Relaxed structures from a DFT study of Si on Se's site in ZnSe (F-43m); neutral

They can include metastable forms, forms that only their symmetry keeps from distorting, and reference structures, such as a clean host or a free molecule. Many lattices were held, and may come from another functional.

A supercell with the defect (107 Se, 1 Si and 108 Zn atoms, net moment 2 μB), relaxed in r2SCAN:
216
Lattice="0 17.0006 0 -17.0006 0 0 0 0 17.0006" pbc="T T T"
Zn -11.357 0.004 0.004
Zn -5.665 0.004 0.003
Zn -8.505 2.831 0.002
Zn -2.817 2.842 0.018
Zn -16.996 5.643 0.004
Zn -11.358 5.642 0.003
Zn -5.664 5.665 0.004
Zn -14.17 8.495 0.002
Zn -8.504 8.497 0.004
Zn -2.828 8.496 0.003
Zn -16.997 11.336 0.004
Zn -11.336 11.337 0.004
Zn -5.661 11.339 0.005
Zn -14.159 14.184 0.018
Zn -8.504 14.173 0.003
Zn -2.815 14.186 0.005
Si -15.555 1.445 1.4
Se -9.927 1.418 1.415
Se -4.243 1.417 1.419
Se -12.802 4.198 1.368
Se -7.083 4.248 1.416
Se -1.357 4.193 1.449
Se -15.583 7.073 1.415
Se -9.928 7.072 1.409
Se -4.233 7.068 1.422
Se -12.753 9.917 1.416
Se -7.082 9.918 1.417
Se -1.413 9.917 1.418
Se -15.583 12.758 1.419
Se -9.932 12.767 1.421
Se -4.238 12.763 1.416
Se -12.807 15.644 1.449
Se -7.083 15.588 1.418
Se -1.376 15.625 1.402
Zn -8.506 0.006 2.829
Zn -2.825 -0.001 2.833
Zn -11.363 2.839 2.812
Zn -5.665 2.832 2.833
Zn -14.161 5.637 2.812
Zn -2.804 5.639 2.827
Zn -8.507 5.663 2.828
Zn -16.995 8.494 2.829
Zn -11.337 8.493 2.828
Zn -5.661 8.494 2.828
Zn -14.169 11.336 2.833
Zn -8.507 11.339 2.828
Zn -2.832 11.335 2.833
Zn -11.361 14.197 2.827
Zn -5.666 14.169 2.833
Zn -0.001 14.176 2.833
Zn -14.278 0.059 2.926
Zn -16.941 2.722 2.927
Se -7.085 1.417 4.248
Se -9.93 4.245 4.237
Se -4.246 4.249 4.248
Se -12.755 7.07 4.236
Se -7.086 7.082 4.241
Se -1.413 7.079 4.248
Se -15.583 9.916 4.247
Se -9.919 9.915 4.241
Se -4.25 9.916 4.245
Se -12.751 12.754 4.248
Se -7.084 12.751 4.245
Se -1.418 12.754 4.247
Se -9.921 15.588 4.248
Se -4.247 15.583 4.247
Se -12.747 1.426 4.274
Se -1.447 1.394 4.306
Se -15.574 4.253 4.274
Se -15.606 15.553 4.306
Zn -5.668 -0.001 5.663
Zn -14.158 2.843 5.69
Zn -8.507 2.837 5.657
Zn -2.853 2.842 5.692
Zn -11.334 5.667 5.661
Zn -5.667 5.67 5.66
Zn -0.002 5.672 5.676
Zn -14.163 8.494 5.657
Zn -8.499 8.501 5.658
Zn -2.833 8.498 5.661
Zn -11.331 11.333 5.659
Zn -5.669 11.332 5.663
Zn -0.001 11.332 5.663
Zn -14.158 14.147 5.692
Zn -8.502 14.168 5.662
Zn -2.837 14.164 5.669
Zn -11.329 16.999 5.677
Zn -0.014 16.986 5.708
Se -15.583 1.417 7.095
Se -9.912 1.42 7.086
Se -4.263 1.413 7.094
Se -12.741 4.26 7.098
Se -7.087 4.253 7.074
Se -1.419 4.255 7.092
Se -15.58 7.089 7.086
Se -9.915 7.086 7.076
Se -4.253 7.086 7.079
Se -12.748 9.914 7.074
Se -7.085 9.916 7.079
Se -1.419 9.917 7.079
Se -15.587 12.737 7.094
Se -9.915 12.748 7.079
Se -4.254 12.747 7.084
Se -12.746 15.582 7.092
Se -7.084 15.582 7.079
Se -1.432 15.568 7.11
Zn -14.166 -0.002 8.506
Zn -8.497 -0.001 8.499
Zn -2.846 -0.001 8.511
Zn -11.326 2.836 8.506
Zn -5.677 2.838 8.499
Zn -0.001 2.835 8.506
Zn -14.165 5.675 8.506
Zn -8.498 5.672 8.494
Zn -2.838 5.674 8.502
Zn -11.329 8.503 8.494
Zn -5.668 8.502 8.499
Zn -0.001 8.503 8.499
Zn -14.163 11.323 8.499
Zn -8.499 11.333 8.499
Zn -2.835 11.33 8.5
Zn -11.327 14.163 8.502
Zn -5.671 14.166 8.5
Zn -0.001 14.154 8.51
Se -12.745 1.417 9.917
Se -7.083 1.417 9.916
Se -1.422 1.417 9.918
Se -15.583 4.256 9.917
Se -9.907 4.256 9.916
Se -4.258 4.256 9.912
Se -12.745 7.094 9.916
Se -7.083 7.086 9.917
Se -1.42 7.092 9.914
Se -15.584 9.918 9.916
Se -9.915 9.918 9.917
Se -4.252 9.917 9.919
Se -12.745 12.742 9.912
Se -7.084 12.749 9.919
Se -1.421 12.742 9.925
Se -15.583 15.579 9.918
Se -9.909 15.58 9.914
Se -4.259 15.58 9.925
Zn -11.325 -0.001 11.327
Zn -5.675 -0.002 11.338
Zn 0.001 0.001 11.329
Zn -14.164 2.837 11.329
Zn -8.49 2.839 11.332
Zn -2.842 2.838 11.325
Zn -11.325 5.676 11.327
Zn -5.667 5.671 11.338
Zn -0.001 5.676 11.327
Zn -14.162 8.511 11.332
Zn -8.498 8.503 11.335
Zn -2.834 8.503 11.338
Zn -11.329 11.333 11.338
Zn -5.667 11.334 11.337
Zn -0.002 11.326 11.338
Zn -14.163 14.158 11.325
Zn -8.498 14.167 11.338
Zn -2.836 14.164 11.335
Se -15.582 1.419 12.741
Se -9.901 1.414 12.737
Se -4.255 1.422 12.747
Se -12.742 4.259 12.735
Se -1.428 4.261 12.732
Se -15.586 7.1 12.737
Se -15.579 12.745 12.747
Se -12.739 15.572 12.732
Se -1.416 15.584 12.747
Se -7.079 4.254 12.757
Se -9.913 7.088 12.753
Se -4.251 7.087 12.755
Se -12.747 9.922 12.757
Se -7.082 9.919 12.755
Se -1.418 9.916 12.76
Se -9.913 12.75 12.755
Se -4.251 12.75 12.756
Se -7.085 15.583 12.76
Zn -14.145 0.001 14.14
Zn -11.31 2.846 14.138
Zn 0.001 2.856 14.14
Zn -14.154 5.691 14.139
Zn -8.504 0 14.175
Zn -2.841 0 14.155
Zn -5.664 2.837 14.176
Zn -8.498 5.672 14.173
Zn -2.834 5.669 14.17
Zn -11.329 8.502 14.173
Zn -5.666 8.503 14.174
Zn 0 8.496 14.176
Zn -14.164 11.337 14.176
Zn -8.498 11.335 14.174
Zn -2.833 11.336 14.175
Zn -11.332 14.167 14.17
Zn -5.665 14.167 14.175
Zn 0 14.16 14.156
Se -12.716 1.415 15.528
Se -15.585 4.285 15.527
Se -7.083 1.417 15.587
Se -1.423 1.44 15.556
Se -4.241 4.249 15.593
Se -9.915 4.252 15.582
Se -12.748 7.086 15.583
Se -7.079 7.085 15.59
Se -1.413 7.074 15.593
Se -15.583 9.918 15.588
Se -9.915 9.921 15.59
Se -4.247 9.918 15.592
Se -12.752 12.76 15.594
Se -7.083 12.754 15.592
Se -1.411 12.757 15.587
Se -15.561 15.578 15.556
Se -9.926 15.587 15.593
Se -4.244 15.589 15.587
Zn -16.968 0.033 16.918
Zn -14.264 2.736 16.894

A supercell with the defect (31 Se, 1 Si and 32 Zn atoms, net moment 2 μB), relaxed in HSE06 with r2SCAN's correction to the forces for the k-mesh:
64
Lattice="0 11.401 0 -11.401 0 0 0 0 11.401" pbc="T T T"
Zn -2.82 2.828 0.005
Zn -5.699 5.701 0.003
Zn -0.02 5.697 0.028
Zn -8.572 8.578 0.004
Zn -2.851 8.551 0.004
Zn -5.704 11.383 0.028
Si -10.075 1.33 1.432
Se -4.268 1.423 1.423
Se -7.134 4.267 1.437
Se -9.978 7.132 1.423
Se -4.279 7.123 1.428
Se -1.405 9.997 1.363
Se -1.376 4.226 1.455
Se -7.175 10.024 1.453
Zn -2.831 5.686 2.839
Zn -5.715 8.569 2.839
Zn -0.017 8.582 2.818
Zn -2.818 11.384 2.819
Zn -5.68 2.844 2.854
Zn -8.557 5.72 2.856
Zn -8.541 0.117 2.952
Zn -11.277 2.859 2.952
Se -1.411 1.422 4.269
Se -7.073 1.469 4.339
Se -9.933 4.331 4.342
Se -4.267 4.284 4.27
Se -7.117 7.135 4.271
Se -1.42 7.137 4.253
Se -9.981 9.99 4.269
Se -4.266 9.982 4.253
Zn -2.85 2.846 5.693
Zn -8.536 2.866 5.748
Zn -5.7 5.7 5.702
Zn -0.019 5.727 5.711
Zn -2.863 8.538 5.681
Zn -8.555 8.551 5.693
Zn -5.677 11.384 5.71
Zn -0.016 11.386 5.709
Se -9.98 1.421 7.122
Se -4.28 1.429 7.121
Se -1.434 4.283 7.114
Se -9.972 7.121 7.121
Se -4.278 7.124 7.125
Se -7.118 9.968 7.114
Se -1.446 9.956 7.114
Se -7.11 4.291 7.161
Zn -0.04 2.823 8.532
Zn -0.027 8.514 8.53
Zn -8.579 11.362 8.532
Zn -2.886 11.375 8.531
Zn -5.692 2.843 8.567
Zn -8.557 5.709 8.566
Zn -2.867 5.686 8.556
Zn -5.715 8.535 8.555
Se -1.477 1.407 9.914
Se -9.993 9.922 9.913
Se -7.137 1.388 9.972
Se -10.014 4.265 9.971
Se -4.272 4.264 9.999
Se -7.136 7.129 9.998
Se -1.438 7.104 9.979
Se -4.297 9.964 9.979
Zn -11.312 0.085 11.303
Zn -8.483 2.919 11.306

A supercell with the defect (31 Se, 1 Si and 32 Zn atoms, net moment 2 μB), relaxed in PBEsol with r2SCAN's correction to the forces for the k-mesh:
64
Lattice="0 11.2805 0 -11.2805 0 0 0 0 11.2805" pbc="T T T"
Zn -11.279 0.002 0.136
Zn -8.461 2.821 0.075
Si -9.855 1.426 1.358
Se -4.228 1.414 1.405
Se -1.392 4.221 1.396
Se -7.01 4.271 1.401
Se -9.866 7.052 1.405
Se -4.228 7.052 1.411
Se -1.457 9.823 1.42
Se -7.06 9.888 1.396
Zn -8.471 0.022 2.821
Zn -11.257 2.808 2.822
Zn -5.636 2.833 2.81
Zn -8.448 5.643 2.811
Zn -2.813 5.63 2.817
Zn -5.651 8.466 2.818
Zn -0.005 8.452 2.817
Zn -2.829 11.274 2.818
Se -7.045 1.43 4.227
Se -1.405 1.406 4.218
Se -9.851 4.236 4.228
Se -4.218 4.231 4.23
Se -1.406 7.042 4.23
Se -7.05 7.062 4.23
Se -9.874 9.876 4.218
Se -4.24 9.874 4.23
Zn 0 0 5.641
Zn -2.815 2.816 5.64
Zn -5.639 5.641 5.636
Zn -0.004 5.632 5.645
Zn -8.465 8.466 5.641
Zn -2.826 8.455 5.634
Zn -5.651 11.277 5.645
Zn -8.462 2.819 5.655
Se -4.227 1.411 7.043
Se -7.043 4.238 7.049
Se -9.87 7.054 7.043
Se -4.229 7.051 7.046
Se -1.412 9.868 7.039
Se -9.871 1.409 7.053
Se -1.397 4.216 7.053
Se -7.065 9.884 7.053
Zn -2.818 5.629 8.45
Zn -8.478 0 8.49
Zn -5.64 2.817 8.46
Zn 0 2.804 8.489
Zn -8.463 5.641 8.46
Zn -5.651 8.463 8.45
Zn -0.007 8.459 8.458
Zn -2.821 11.273 8.458
Se -7.054 1.428 9.87
Se -1.401 1.378 9.884
Se -9.852 4.228 9.87
Se -4.22 4.229 9.863
Se -1.41 7.043 9.86
Se -7.051 7.06 9.863
Se -9.903 9.879 9.884
Se -4.238 9.872 9.86
Zn -5.646 0.014 11.268
Zn -2.811 2.805 11.268
Zn -11.267 5.635 11.268
Zn -5.622 5.658 11.261
Zn -2.84 8.441 11.26
Zn -8.475 8.469 11.267
